| crystal | space group | system | method | remark | result | experimental value |
|---|---|---|---|---|---|---|
| HfWO₅ | #31 | - | r2SCAN | - | average electron effective mass 0.76 m_e | - |
| perovskite BaSnO₃ | - | started as Pm-3m | GW (G0W0@PBE) | - | computed min. direct gap 2.543 eV | smallest direct gap = 3.57 eV (cubic perovskite, single crystal, 300 K, STEM-EELS) |
| ScH₂F | #123 | - | WC | doubtful: it includes the strain energy of another functional's geometry | E_form -1.4 eV atom⁻¹ | - |
| RuIr | #221 | - | PBE | - | average volume per atom 15 Å^3/atom | - |